r2SCAN + spin-orbit coupling run on Ta₄Ir₅Sb₅ (tantalum iridium antimonide) [I4̄, #82] (remark: The undoped crystal's own electrons and holes change the coefficient by 10 μV/K or more up to 10¹⁸ per cm³ at 900 K, and the second set's often at heavier doping and lower temperature too. Those values hang on the gap, and on giving electrons and holes the same relaxation time. HSE06 gives these bands a gap of 1.53 eV) finished: thermoelectric power of the undoped crystal at 600 K with density-of-states scattering = -778 μV/K, thermoelectric power of the undoped crystal at 900 K with density-of-states scattering = -536 μV/K
r2SCAN+U and HSE06 run on Ba2BiFeO6 [Fm-3m] finished: highest longitudinal-optic (LO) polar mode frequency = 620 cm^-1
r2SCAN meta-GGA run on Na₂Cu₃Ge₄O₁₂ [P1̄, #2], temp. 300 K finished: single-grain lattice thermal conductivity κl (a axis, 100 nm grain) = 3.0 W/mK, b-axis lattice thermal conductivity of a single 100 nm grain = 1.9 W/mK, c-axis lattice thermal conductivity of a single 100 nm grain = 2.4 W/mK
r2SCAN+rVV10 run on KAs₄O₆I [P6/mmm, #191] finished: average volume per atom = 18.1 Å3/atom; vs lab value: volume 18.35 Å³/atom (diffraction)
r2SCAN meta-GGA run on CrP2 [C2/m] finished: Tc (μ* = 0.10) = 0.00 K, Tc (μ* = 0.16) = 0.00 K
r2SCAN+U+rVV10 and HSE06 run on NiMn₂O₈ (nickel manganese oxide) [P3̄, #147] finished: static dielectric constant ε0 = 5.6
r2SCAN+rVV10 run on InAl2As3 [Cc], at 600 K finished: single-grain lattice thermal conductivity κl (a axis, 100 nm grain) = 4.2 W/mK, b-axis lattice thermal conductivity of a single 100 nm grain = 3.5 W/mK, c-axis lattice thermal conductivity of a single 100 nm grain = 4.1 W/mK
r2SCAN + spin-orbit coupling run on ZrSiO4 [I41/amd], holes finished: maximum PF/τ at room temperature with a Seebeck coefficient of at least 100 μV/K in magnitude = 9.6 ×10¹⁰ W/(m K² s)
HSE06 hybrid DFT run on Ge₃Si [P4̄m2, #115], Si 2p3/2 level finished: binding energy relative to the valence band maximum = 99.35 eV
r2SCAN meta-GGA run on CoPSe [Pbca, #61] finished: formation energy per atom = -0.48 eV/atom
HSE06 + spin-orbit coupling run on SnTe (tin telluride) [Pnma, #62], electron carriers finished: S (600 K, doping 1e+18 cm⁻³) = -295 μV/K, S (600 K, doping 1e+19 cm⁻³) = -301 μV/K, S (600 K, doping 1e+20 cm⁻³) = -125 μV/K, S (600 K, doping 1e+21 cm⁻³) = -57 μV/K
r2SCAN meta-GGA run on LaMgPd intermetallic [P6̄2m, #189] finished: per-axis rms displacement of La atoms from equilibrium at 0 K = 0.040 Å, per-axis rms displacement of Mg atoms from equilibrium at 0 K = 0.062 Å, per-axis rms displacement of Pd atoms from equilibrium at 0 K = 0.047 Å
r2SCAN meta-GGA run on CaFe2O4-type SrY₂O₄ finished: per-axis rms displacement of Sr atoms from equilibrium at 0 K = 0.040 Å, per-axis rms displacement of Y atoms from equilibrium at 0 K = 0.034 Å, per-axis rms displacement of O atoms from equilibrium at 0 K = 0.058 Å
r2SCAN meta-GGA run on AgHg₂BS₄ [Pmn2₁, #31] finished: powder d_eff = 28.8 pm/V, d_max for E(2ω) ∥ E(ω) = 62.8 pm/V, nonlinear optical Miller delta δM = 0.082 pm/V
r2SCAN meta-GGA run on Zr₂InC MAX phase [P6₃/mmc, #194] finished: % change in a per 1% change in cell volume = 0.31, relative change in cell parameter c (%) for a relative volume change of 1% = 0.38
r2SCAN+U run on La₄Ni₃O₈ (lanthanum nickel oxide) [I4/mmm, #139] (remark: without LO-TO splitting) finished: top zone-centre optical mode = 514 cm^-1
r2SCAN meta-GGA run on Zr₅Ga₃O (zirconium gallium oxide) [P6₃/mcm, #193] finished: (1/ρ)(dρ/dT) at room temperature = 0.36 % per K, volume resistivity at 77 K = 24 micro-ohm cm, 300 K resistivity of a 8 nm line along the most conductive of the three axes = 110 micro-ohm cm, current-weighted MFP at room temperature = 2.3 nm, Drude lifetime τD at room temperature = 6.1 fs, electronic thermal conductivity κe at room temperature estimated using the Wiedemann-Franz law = 5.3 W/mK
r2SCAN+U+rVV10 run on MnI2 [P-3m1] finished: specific isochoric heat capacity cv at T = 298 K = 0.237 kJ/(kg K)
PBEsol + spin-orbit coupling run on NiIr₂ intermetallic [Immm, #71] finished: ωp (E ∥ a) = 6.4 eV, plasma frequency along the b axis = 5.5 eV, plasma energy along the c axis = 5.2 eV
r2SCAN+rVV10 run on InS (indium sulfide) [C2/m, #12], temp. 300 K finished: median group velocity vg of the heat carriers in the direction of maximum thermal conductivity = 2.1 km s⁻¹, median heat-carrier lifetime in the most thermally conductive direction = 17 ps
r2SCAN+rVV10 run on Ga2Te2S [Cc], at 300 K finished: phonon frequency below which 50% of the heat is carried = 26 cm^-1, phonon frequency below which 90% of the heat is carried = 74 cm^-1
r2SCAN meta-GGA run on Ca₂NF [Fd3̄m, #227] finished: per-axis rms displacement of Ca atoms from equilibrium at 0 K = 0.047 Å, per-axis rms displacement of N atoms from equilibrium at 0 K = 0.058 Å, per-axis rms displacement of F atoms from equilibrium at 0 K = 0.073 Å
HSE06 + spin-orbit coupling run on arsenopyrite-type RhSb₂ finished: equilibrium electron-hole pair density of the undoped crystal at room temperature = 7.2e+17 per cm³, equilibrium electron-hole pair density of the undoped crystal at 600 K = 1.1e+19 per cm³, equilibrium electron-hole pair density of the undoped crystal at 900 K = 4.2e+19 per cm³
r2SCAN+rVV10 run on (O2)PdF5 [P1] (remark: has imaginary modes) finished: most imaginary phonon frequency = -101 cm^-1